DFT results

When NiAs-type niobium(II) sulfide (-3% (10-10) biaxial strain) is calculated with HSE06, the minimum optical phonon frequency ω_min at the Γ point (imaginary modes negative) is 160.7 cm⁻¹.
We ran PBEsol on monoclinic Cs3KRb2Au3Br3 [Cm] and found that its electron effective mass m* is 0.39 mₑ.
We ran HSE06 on AgMg4Zn [Cmmm] and found that its theoretical band gap Eg is 0.00 eV.
When orthorhombic WAlO4 [Cmmm] (+1% (001) biaxial strain) is calculated with HSE06, the average volume per atom is 10.0 Å³ per atom. As measured, unstrained WAlO4 (C2/m) has a volume of 9.78 Å³/atom (diffraction).
We ran rVV10 on trigonal TiPb2S3Se3 [P3m1] (same cell size and shape as TiSn2S3Se3) (remark: without LO-TO splitting) and found that its top zone-centre optical mode is 280 cm⁻¹.
We ran LDA on tetragonal Ni5Ag [P4/mmm] and found that its D(E) averaged from about 0.2 eV below to about 0.2 eV above EF is 1.571 states/eV per atom, its spin polarisation of the electronic states near the Fermi level is -74.76 % and its maximum local spin moment is 0.637 μB.
When tetragonal LaY2In [P4/mmm] is calculated with LDA, the average volume per atom is 27.8 Å³ per atom.
When trigonal Ba2OsO6 [P-3m1] is calculated with HSE06, the formation energy from the elements is -1.79 eV atom⁻¹.
We ran HISS+SOC on trigonal Ga5Al3N7Sb [P3m1] and found that its theoretical band gap Eg is 0.00 eV.
We ran vdW-DF-C09 on monoclinic AgBrCl [P21/m] and found that its minimum optical phonon frequency ω_min at the Γ point (imaginary modes negative) is 32.72 cm⁻¹.
We ran LDA on Cd2HgZnTe4 [P3m1] (remark: doubtful: the gap is so narrow that the bands may be inverted) and found that its electron effective mass m* is 0.03 mₑ.
When scheelite-type PbWO4 [I41/a] is calculated with r2SCAN+rVV10, the average volume per atom is 14.8 Å³ per atom. In the lab, it shows a volume of 14.89 Å³/atom (diffraction).